Calculated properties

formula; space group; system; experimental value; theory; remark; result
triclinic ZnCu₂GeTe₂S₂; P1, no. 1; -; -; r²SCAN; -; "density 5.39 g/cm³; energy above competing phases 55 meV/atom; cohesive energy 3.31 eV/atom"
monoclinic NiY₁₅Ge₁₆O₅₆; Cm, no. 8; -; -; HSE; -; calculated band gap 1.98 eV
monoclinic Ti₂Si₂O₇; C2/m, no. 12; neutral O monovacancy; -; r²SCAN; -; change of the net moment by a vacancy 0.00 μB
hexagonal Os₃CeB₂; P6/mmm, no. 191; -; -; r²SCAN; -; bulk modulus 276 GPa
cubic Bi₇Ni₈CrY₈ (210); F-43m, no. 216; -; -; r²SCAN; -; surface energy 1.23 J/m²
TiGeO4; Cmmm; -; -; HSE; -; calculated band gap 2.91 eV
orthorhombic Au₂BaP₄; Fddd, no. 70; -; -; HSE; -; calculated band gap 0.68 eV
tetragonal AlHg₂AgS₄; I-42m, no. 121; -; -; a fit to the RPA's screening (on r²SCAN's bands); -; inverse range of the screening 1.23 Å⁻¹
BiScO3; R3c; -; -; r²SCAN; -; energy of formation -2.54 eV per atom
kappa-Ga2O3; Pna21; -; "Ga2O3 (C2/m): shear modulus = 79.9 GPa (single crystal, resonant ultrasound spectroscopy); Ga2O3 (Pna21): Young's modulus = 256.1 GPa (film, (001) face, nanoindentation)"; r²SCAN; -; "shear modulus 77 GPa; Young's modulus 205 GPa"
orthorhombic SnTi₂Zr; Cmcm, no. 63; spin polarization neglected; -; r²SCAN; -; energy of formation -0.37 eV per atom
orthorhombic AlRh₆Mn₅; Cmmm, no. 65; -; -; r²SCAN; -; "largest atomic moment 3.93 μB; magnetisation 0.00 T; size of the spin polarisation at Fermi level 0.00 %; lead of parallel spins over the best other order -27 meV per magnetic atom"
monoclinic WCoGdNaO₆; P2₁, no. 4; -; -; r²SCAN; -; energy of formation -2.50 eV per atom
orthorhombic Bi₃Sr₆O; Cmc2₁, no. 36; -; -; r²SCAN+rVV10; -; energy of formation -1.36 eV per atom
orthorhombic MgSrO₂ (102); Pnma, no. 62; -; -; r²SCAN; -; surface energy 1.07 J/m²
BaMgO2; P3121; -; -; r²SCAN; -; electronic permittivity by r2SCAN 3.40
Ta4CN; C2/m; dilute Tc solute; -; r²SCAN; -; "heat of solution of Tc on Ta's site 0.95 eV; heat of solution of Tc on Ta's site at saturation 1.69 eV; change of volume by one atom of Tc on Ta's site -2.8 Å³"
cubic titanium(IV) carbonate (110); Pa-3, no. 205; -; -; r²SCAN; -; surface energy 0.77 J/m²
Bi4MgTe7; P-3m1; -; -; r²SCAN+rVV10; -; "density 7.22 g/cm³; energy above competing phases 4 meV/atom; cohesive energy 2.85 eV/atom"
Nb2N; Pnma; -; Nb2N (phase not stated): formation enthalpy = -61 kcal/mol (298 K); r²SCAN; -; energy of formation -0.98 eV per atom
cubic SnCu₄Mg; F-43m, no. 216; -; -; r²SCAN; -; "density 7.74 g/cm³; energy above competing phases -26 meV/atom; cohesive energy 3.54 eV/atom; states at Fermi level 0.14 per eV per atom"
hexagonal Ru₁₂Hf₂P₇; P-6, no. 174; -; -; r²SCAN; -; net moment 0.00 μB per atom
tetragonal BeSrS₂; I-42d, no. 122; -; -; HSE; -; calculated band gap 3.64 eV
cubic Pd₂Zr₄N; Fd-3m, no. 227; -; -; r²SCAN; -; "elongation of the equilibrium shape 1; flatness of the equilibrium shape 1; mean surface energy of the equilibrium shape 2.04 J/m²; formation energy of a 5 nm particle -0.744 eV per atom; sphericity of the equilibrium shape 0.99"
spinel MgLu₂Se₄; -; -; -; r²SCAN+rVV10; -; bulk modulus 61 GPa
Pt2ZnIn2; P-3m1; -; -; r²SCAN; -; "shear modulus 46 GPa; Young's modulus 124 GPa"
trigonal SnInSb (02-21); P3m1, no. 156; -; -; RPBE; perhaps lowered by a distortion; surface energy 0.21 J/m²
Pd5B; P21/c; -; -; RPBE; on (010); "double layer's capacitance in RPBE 15.3 μF/cm²; potential of zero charge in RPBE 0.13 V"
Li2CuAs; P63/mmc; -; -; r²SCAN; -; net moment 0.00 μB per atom
monoclinic Ti₃Zr₂Si₄ (100); P2₁/c, no. 14; sites: 1; -; RPA, on RPBE's structures; -; adsorption energy of H in the RPA -0.73 eV
monoclinic ScBiO₄; P2/c, no. 13; -; -; r²SCAN; -; calculated least direct gap 1.61 eV
Ag3VO4; C2/c; (11-1) surface, atoms: as cut, against: SiC; -; band alignment (HSE06, as a correction to r²SCAN); -; "barrier for electrons from cubic SiC by HSE06 0.77 eV; barrier for holes from cubic SiC by HSE06 -0.64 eV; limiting barrier from cubic SiC by HSE06 -0.64 eV"